DFT results

Within r2SCAN meta-GGA, L12 TiPd3 (space group Pm-3m) is found to have an a-axis length of 3.893 angstrom, a mass per unit volume of 10.33 g cm⁻³, a mean nearest-neighbour (NN) spacing of 2.753 angstrom, a distance from palladium to the closest atom in its first coordination shell of 2.753 angstrom and a maximum distance from Pd to its first-shell neighbors of 2.753 angstrom. When it is measured, a = 3.82 Å (diffraction).
Within r2SCAN meta-GGA, In2Au4BiSb (space group Amm2) is found to have an a-axis length of 16.79 angstrom, a length of lattice vector b of 3.966 angstrom, a lattice parameter c of 10.78 angstrom, a mass per unit volume of 12.48 g cm⁻³, a mean nearest-neighbour (NN) spacing of 2.835 angstrom and a distance from indium to the closest atom in its first coordination shell of 2.843 angstrom.
Mn5Co (space group Pmmm) was studied in r2SCAN meta-GGA, where its a-axis length equals 2.411 angstrom, its length of lattice vector b equals 3.859 angstrom, its lattice parameter c equals 6.705 angstrom, its mass per unit volume equals 8.883 g cm⁻³ and its mean nearest-neighbour (NN) spacing equals 2.289 angstrom.
Within DFT (PBEsol), VFe8 (space group I4/mmm) (+0.75% (001) biaxial strain) (remark: doubtful) is found to have an a-axis length of 8.424 angstrom, a lattice parameter c of 2.820 angstrom, a mass per unit volume of 8.259 g cm⁻³, a mean nearest-neighbour (NN) spacing of 2.430 angstrom, a distance from vanadium to the closest atom in its first coordination shell of 2.437 angstrom and a maximum distance from V to its first-shell neighbors of 2.437 angstrom.
Within DFT (PBEsol), PrScSb (space group I4/mmm) is found to have an a-axis length of 4.401 angstrom, a lattice parameter c of 16.49 angstrom, a mass per unit volume of 6.399 g cm⁻³ and a mean nearest-neighbour (NN) spacing of 3.086 angstrom.
Within r2SCAN meta-GGA, Co2PdGeSi2 (space group P4/mmm) (under 6 GPa) is found to have an a-axis length of 2.731 angstrom, a lattice parameter c of 9.525 angstrom, a mass per unit volume of 8.250 g cm⁻³, a mean nearest-neighbour (NN) spacing of 2.424 angstrom, a distance from palladium to the closest atom in its first coordination shell of 2.639 angstrom and a maximum distance from Pd to its first-shell neighbors of 3.127 angstrom.
KAuCdS2 (space group P2/c) (under uniaxial strain of +1% in the [100] direction) was studied in HSE06 hybrid DFT, where its a-axis length equals 7.053 angstrom, its length of lattice vector b equals 5.561 angstrom, its lattice parameter c equals 7.146 angstrom, its mass per unit volume equals 5.044 g cm⁻³, its mean nearest-neighbour (NN) spacing equals 2.557 angstrom and its maximum distance from S to its first-shell neighbors equals 2.625 angstrom.
Within r2SCAN meta-GGA, Mg2Pt9Ni (space group P4/mmm) is found to have an a-axis length of 3.894 angstrom, a lattice parameter c of 11.72 angstrom, a mass per unit volume of 17.40 g cm⁻³ and a mean nearest-neighbour (NN) spacing of 2.736 angstrom.